Computed values

Experimentally, unstrained TiSe2 (P-3m1) has a volume of 21.80 Å³/atom (diffraction). We ran DFT (LDA) on 1T-TiSe2 (-1.2% (0001) biaxial strain) and found that its volume is 20 Å3/atom.

When Sr3MnGaO6 (space group C2/c) is calculated with PBE+U, the volume is 14 Å3/atom.

We ran DFT-PBE on TiReS3Se (space group P3m1) and found that its computed VBM–CBM gap is 0.0 eV.

We ran rev-vdW-DF2 on Al2Pb (space group I4/mmm) (remark: doubtful: it relaxed to a cell whose proportions differ from the given one's by over 8%) and found that its mean density of states in a window of roughly ±0.2 eV centred on E_F is 0.481 states/eV per atom, its Fermi-surface average of v_F is 11.40 10⁵ m/s, its modulus of rigidity (Hill average) is 4.69 GPa, its VRH Young's modulus is 13.58 GPa, its elastic stiffness coefficient c11 is 46.05 GPa and its elastic stiffness coefficient c12 is 38.33 GPa.

When MgLaScO4 (space group I4mm) is calculated with WC, the m_e* is 0.63 m_0.

We ran DFT-PBEsol on MgHgSe2 (space group P3m1) (-0.75% [1-100] uniaxial strain) and found that its lattice constant a is 4.271 Å, its cell length c is 6.930 Å, its crystallographic density D_x is 5.773 g/cm³, its nearest-neighbor distance averaged over all atoms is 2.598 Å, its shortest center-to-vertex distance in the Se coordination polyhedron is 2.578 Å and its longest Se–X distance (X = first-shell neighbor) is 2.658 Å.

We ran DFT-PBE on TiTaRuAg (space group F-43m) (at 2 gigapascals) and found that its volume is 16 Å3/atom.

Experimentally, CsGeBr3 (R3m) has a = 7.905, c = 9.976 Å (powder X-ray diffraction). We ran DFT-PBEsol on rhombohedral CsGeBr3 (space group R3m) and found that its crystallographic density D_x is 4.472 g/cm³, its nearest-neighbor distance averaged over all atoms is 2.867 Å, its lattice constant a is 7.738 Å and its cell length c is 9.567 Å.

We ran DFT-PBE on Li2NbOsO6 (space group R3) (-2.4% biaxial strain in the (0001) plane, other dimensions held) and found that its nearest-neighbor distance averaged over all atoms is 1.945 Å, its shortest center-to-vertex distance in the Nb coordination polyhedron is 1.949 Å and its longest Nb–X distance (X = first-shell neighbor) is 2.011 Å.

We ran DFT-PBE on In3Li5O4 (space group Pm) and found that its ΔE_f is -1.2 eV per atom.

We ran DFT-PBE on Nb3VO8 (space group P2/m) and found that its mean density of states in a window of roughly ±0.4 eV centred on E_F is 0.493 states/eV per atom, its spin polarization near the Fermi level is 34.94 % and its largest single-site spin moment (m_max) is 1.836 μB.

We ran DFT (LDA) on MoRu2Al (space group Fm-3m) and found that its lowest optical-branch frequency at the BZ center (negative for an imaginary mode) is 152.5 cm⁻¹.

When Hg4S3Se (space group C2/m) is calculated with DFT (LDA) (remark: doubtful: it includes the strain energy of another functional's geometry), the ΔE_f is -0.2 eV per atom.

We ran DFT-PBE on Al2CS (space group P3m1) and found that its m_e* is 0.38 m_0.

We ran DFT-PBE on Zn2Ta2O7 (space group C2/m) and found that its average Ta-site bond length (4 nearest neighbors) is 1.891 Å.

When HfSnS2Se2 (space group C2) is calculated with DFT-PBEsol, the ΔE_f is -0.7 eV per atom.

We ran DFT-PBE on MoAl12 (space group Im-3) and found that its mean density of states in a window of roughly ±0.4 eV centred on E_F is 0.320 states/eV per atom.

Experiment gives CdF2 (Fm-3m) an electron mass of 0.4 m_e. We ran r²SCAN+D3(BJ) on fluorite CdF2 (space group Fm-3m) and found that its m_e* is 0.40 m_0.

Experiment gives InP (P63mc) a band gap of 1.42 eV (nanostructure, 300 K, photoluminescence). We ran PBE0 on wurtzite InP (space group P6_3mc) and found that its computed VBM–CBM gap is 1.9 eV.

When Cd6S2Se3Te (space group P31m) (-1.2% [0001] uniaxial strain) is calculated with Stillinger-Weber (force field), the E_strained − E_unstrained is 1.107 meV per atom and the stress along the uniaxial loading direction (positive for tension) is -1.068 GPa.

We ran GLLB-SC on thortveitite-type In2Si2O7 (+2.4% [100] uniaxial strain) and found that its computed VBM–CBM gap is 5.3 eV.

We ran DFT (r2SCAN) on RuNiGe2 (space group Pmn2_1) (at 5 gigapascals) and found that its longest Ni–X distance (X = first-shell neighbor) is 2.558 Å and its relative volume change is -2.633 %.

When CdS (P63mc) is measured, the band gap is 2.42 eV (hexagonal). We ran DFT-PBEsol on wurtzite CdS and found that its computed VBM–CBM gap is 1.1 eV.

When WSeTe (space group P-6m2) is calculated with DFT-PBEsol (remark: doubtful: it includes the strain energy of another functional's geometry), the ΔE_f is -0.2 eV per atom.

We ran DFT-PBE on Eu3FeO (space group Pm-3m) (-1% (110) biaxial strain) and found that its largest single-site spin moment (m_max) is 6.542 μB, its E_strained − E_unstrained is -7.548 meV per atom and its mean in-plane normal stress in the tension-positive convention is -1.190 GPa.

When Ge7Si3 (space group R3m) is calculated with GFN1-xTB (tight binding) (remark: without LO-TO splitting), the maximum zone-center phonon frequency (no LO-TO splitting) is 376 cm⁻¹.

We ran DFT-PBE on PrCr3B3 (space group P6_3/mmc) and found that its lattice constant a is 3.527 Å and its cell length c is 17.41 Å.

We ran DFT-PBE on Al2AsSb (space group R3m) and found that its volume is 27 Å3/atom.

We ran DFT-PBE on MoCr2Pb6 (space group C222) (remark: not the ground state; doubtful) and found that its volume is 25 Å3/atom.

When Si3CGe2 (space group Cm) is calculated with DFT (r2SCAN), the mean density of states in a window of roughly ±0.4 eV centred on E_F is 0.090 states/eV per atom.

When HgS (space group P3_121) (at 2 gigapascals) is calculated with DFT (LDA), the mean density of states in a window of roughly ±0.2 eV centred on E_F is 0.394 states/eV per atom.

We ran HSE06@PBE on Ba2YTaF12 (space group C222) (-1% uniaxial strain along [010]) and found that its computed direct band gap is 7.374 eV.